DFT results

compound & symmetry & method & remark & result & measured \\
\hline
monoclinic gallium oxide & - & HSEsol & - & calculated VBM–CBM gap 4.3 eV & band gap = 4.9 eV (monoclinic) \\
spinel silver tungstate & - & HSE06 & - & unit cell dimension a 9.437 Å & a = 9.335 Å (powder X-ray diffraction) \\
hexagonal InSc$_3$ & - & vdW-DF2 & - & heat of formation -0.2 eV/atom & - \\
pyrite-type ruthenium dioxide & - & B3LYP & - & calculated VBM–CBM gap 1.1 eV & RuO2 (P42/mnm): band gap = 0 eV (a metal, no gap) \\
hexagonal diiron phosphide & - & revPBE & - & magnetization M 1.0 μB per atom & saturation moment per atom = 0.9567 μB (hexagonal Fe2P type, magnetisation) \\
trigonal strontium niobium oxide (Sr$_5$Nb$_4$O$_{15}$) & P$\bar{3}$c1, No. 165 & revPBE & of the electrons alone, at long wavelengths & refractive index n 2.19; birefringence magnitude 0.154 & - \\
C15 Cr$_2$Zr & - & PBE0 & - & atomic volume 18 A^3/atom & volume = 15.65 Å³/atom (diffraction) \\
orthorhombic barium iron fluoride (BaFeF$_4$) & Cmc2$_1$, No. 36 & r2SCAN0 & in its own antiferromagnetic order & magnetization M 0.0 μB per atom & - \\